Computed values

BN (space group Fmm2), +2.4% uniaxial strain along [100] by LDA (VWN) => hole mass (harmonic mean over directions) 0.929 m_e
rock-salt InN (space group Fm-3m) by LDA => Poisson's ratio (Hill average) 0.263, longitudinal speed of sound in a polycrystal 6.233 km/s, transverse speed of sound in a polycrystal 3.535 km/s, elastic Debye temperature 507.5 K [experiment: InN (P63mc): Debye temperature = 660 K (298 K)]
double perovskite Rb2NaInF6 by PET-OMat-S (machine-learned potential) => volume 17.3 Å³ per atom
ordered Hf0.75Ti0.25N (space group Cmmm) by PBEsol => lattice constant a 6.263 Å, lattice constant b 8.881 Å, lattice constant c 3.148 Å, density 12.13 g/cm³, mean distance to the nearest neighbour 2.208 Å
Sc2Ge2Te5 (space group P-3m1) by rev-vdW-DF2 (remark: doubtful) => hole mass (harmonic mean over directions) 0.646 m_e
Mg2TiGeO6 (space group R3), uniaxial [0001] strain of +1% by rigid-ion Morse (force field) => energy relative to the unstrained cell 0.803 meV/atom, uniaxial stress, positive in tension 2.513 GPa
ordered Mg0.5Zn0.5O (space group P3m1) by PBE => static permittivity 7.9
ordered PbS0.5Se0.5 (space group P4/mmm) by LDA => volume 25.8 Å³ per atom
ordered Ge0.5Si2.5N4 (space group R-3m), under biaxial strain of -2% in the (0001) plane by PET-OMat-S (machine-learned potential) => energy relative to the unstrained cell 16.92 meV/atom, mean in-plane stress, positive in tension -16.36 GPa
ordered CuIn0.5Ga0.5S2 (space group I-4) by PBEsol0 => calculated smallest direct gap 2.117 eV
W3Co3SnGeSi2 (space group Pm) by PBEsol => mean distance from the W site to its first shell of neighbours 2.704 Å
Ta3NbC4 (space group C2/m), +1% uniaxial strain along [001] by LDA => density of states within about 0.2 eV of the Fermi level 0.341 states/eV per atom
ZrPbS (space group P4/nmm), under biaxial strain of -1.5% in the (001) plane by PBEsol => lattice constant a 3.915 Å, lattice constant c 8.195 Å, density 8.737 g/cm³, mean distance to the nearest neighbour 2.662 Å, shortest distance from S to its first shell of neighbours 2.608 Å, longest distance from S to its first shell of neighbours 2.840 Å
Pd3PtGe2V2 (space group Pm) by r²SCAN => density of states at the Fermi level 0.656 states/eV per atom, spin polarisation near the Fermi level 52.34 %, largest spin moment on one atom 1.718 μB
ordered Ta0.5Nb0.5VN2 (space group Pm), uniaxial [100] strain of -0.75% by PBE => density of states within about 0.4 eV of the Fermi level 0.172 states/eV per atom, energy relative to the unstrained cell 1.025 meV/atom, uniaxial stress, positive in tension -4.262 GPa
Cs6OCl4 (space group R-3c), uniaxial [11-20] strain of +1.6% by PET-OMAD-S (machine-learned potential) => volume 37.5 Å³ per atom [experiment: unstrained Cs6OCl4 (R-3c): volume = 38.18 Å³/atom (diffraction)]
ordered Sc0.5In0.5N (space group P3m1) by PBEsol (remark: doubtful) => hole mass (harmonic mean over directions) 0.587 m_e
ordered In0.25Ga0.75P (space group P3m1) by PET-MAD-S 1.6 (machine-learned potential) => volume 21.6 Å³ per atom
ordered Sc0.5In0.25Al0.25N (space group Pmmm), under 10 GPa pressure by PBEsol => volume 10.4 Å³ per atom
BaLi2 (space group P6/mmm) by SCAN => calculated band gap 0.00 eV
CaMgPCl (space group R3m) by MACE-MPA-0+D3(BJ) (machine-learned potential) => volume 22.5 Å³ per atom
rock-salt YAs by rSCAN (remark: without LO-TO splitting) => top optical phonon 177 cm⁻¹
ordered Mg0.5Zn0.5Se (space group P6_3mc), under biaxial strain of +3.6% in the (0001) plane by LDA => lattice constant a 4.188 Å, lattice constant c 12.91 Å, density 4.193 g/cm³, mean distance to the nearest neighbour 2.476 Å, shortest distance from Se to its first shell of neighbours 2.424 Å, longest distance from Se to its first shell of neighbours 2.562 Å
LiAuTaCl6 (space group R3) by LDA => volume 20.8 Å³ per atom